Calculated properties

ordered PbHf₀.₅Zr₀.₅O₃ in #123, external pressure of 3 GPa
functional: PBEsol
ΔV/V0: -1.635 %

Nb₄HfC₂N₃ in #160
functional: PBE
remark: doubtful: it includes the strain energy of another functional's geometry
formation energy from the elements: -1.00 eV/atom

Th2Zn17-type Co₁₇Th₂
functional: MACE-MPA-0 (machine-learned potential)
cell volume per atom: 13.0 A^3/atom

W₂VNb in #10, +2.4% strain applied along the [010] axis
functional: PBE
density of electronic states g(E) within roughly 0.2 eV on either side of the Fermi level: 0.804 states/eV per atom
mean carrier speed at the Fermi energy: 4.733 10⁵ m/s
energy difference ΔE with respect to the unstrained lattice: 4.797 meV/atom
σ (uniaxial, tension positive): 3.959 GPa

SnMgO₂ in #6
functional: PBE
mean distance between the tin site and the 4 closest atoms: 2.449 Å

ordered Al₁.₅Ga₀.₅Se₃ in #146
functional: LDA
cell volume per atom: 20.2 A^3/atom

ordered Si₀.₅Sn₀.₅ in #51, (001) biaxial strain, ε = +0.75%
functional: PET-MAD-S 1.6 (machine-learned potential)
cell volume per atom: 27.2 A^3/atom

Ir3MgN in Pm-3m
functional: MS2
density of electronic states g(E) within roughly 0.2 eV on either side of the Fermi level: 0.791 states/eV per atom

Ga₂InP₃ in #146
functional: PBE
cell volume per atom: 22.6 A^3/atom

Ge7Si in Pmm2, -1.5% biaxial strain in the (100) plane
functional: Tersoff (force field)
cell volume per atom: 21.8 A^3/atom

Cr₃Se₄ in #12, FM ordering
functional: HSE06
maximum local spin moment: 3.572 μ_B
experimental value: Cr3Se4 (C2/m): ordered moment = 4 μB (for Cr, 4.2 K, Cr I site)

Cs₂SeBr₆ in #225
functional: r2SCAN
calculated bandgap: 2.10 eV

ordered CdS₀.₂Se₀.₈ in #160
functional: Stillinger-Weber (force field)
elastic stiffness coefficient c44: 30.59 GPa
ν_VRH: 0.250
longitudinal acoustic velocity (polycrystalline average): 4.213 km/s
aggregate shear-wave velocity VS: 2.432 km/s
Debye temperature derived from elastic moduli: 267.7 K

rhombohedral TaBiBa₂O₆, (101̄0) biaxial strain, ε = +1.6%
functional: HSE06@PBE
remark: doubtful: the cells may differ in a second way, such as a distortion that only some of them made, so their differences needn't come from the stated change
calculated lowest direct band-gap energy E_dir: 3.567 eV
experimental value: TaBiBa2O6 (R-3): band gap = 3.2 eV (film, 40 nm, optical absorption)

Co₆GeSi₅ in #25, -0.75% strain applied along the [001] axis
functional: CHGNet 0.3.0 (machine-learned potential)
remark: doubtful: it relaxed to a cell whose proportions differ from the given one's by over 8%
cell volume per atom: 11.9 A^3/atom

NbTa₂TiO₈ in #71, +2% strain applied along the [100] axis
functional: PBEsol
density of electronic states g(E) within roughly 0.4 eV on either side of the Fermi level: 0.569 states/eV per atom
energy difference ΔE with respect to the unstrained lattice: 2.806 meV/atom
σ (uniaxial, tension positive): 3.977 GPa

ordered AlTe₀.₂₅Se₀.₅S₀.₂₅ in #156
functional: SevenNet-l3i5+D3(BJ) (machine-learned potential)
remark: without LO-TO splitting
highest-frequency Γ mode without LO–TO splitting: 513 cm-1

NiCoVSi₆ in #107, (001) biaxial strain, ε = +3%
functional: PBE
unit cell dimension a: 3.732 Å
length of lattice vector c: 18.27 Å
theoretical density: 4.398 g/cm3
mean distance to the closest neighbouring atom: 2.351 Å
d_min(Ni–first shell): 2.341 Å
longest Ni–X distance (X = first-shell neighbor): 2.357 Å

ordered Cd₀.₂₅Hg₀.₂₅Zn₀.₅Te in #82, +1.5% strain applied along the [110] axis
functional: Stillinger-Weber (force field)
energy difference ΔE with respect to the unstrained lattice: 1.022 meV/atom
σ (uniaxial, tension positive): 0.730 GPa

CsCl-type AuCs in #221, external pressure of 6 GPa
functional: PBE
calculated bandgap: 0.59 eV
experimental value: AuCs (Pm-3m) at ambient pressure: optical gap = 2.6 eV (optical absorption)

CrPI in #187
functional: r2SCAN+rVV10
density of electronic states g(E) within roughly 0.2 eV on either side of the Fermi level: 0.615 states/eV per atom
spin polarisation in the vicinity of the Fermi level: 100 %
maximum local spin moment: 3.728 μ_B

TaAs in #189
functional: LDA
density of electronic states g(E) within roughly 0.2 eV on either side of the Fermi level: 0.394 states/eV per atom

HfSSe, sheet
functional: LDA
remark: doubtful
valence band maximum below the vacuum level: 5.77 eV

Cr₂Bi₂SrO₇ in #5
functional: PBE+U
maximum local spin moment: 2.900 μ_B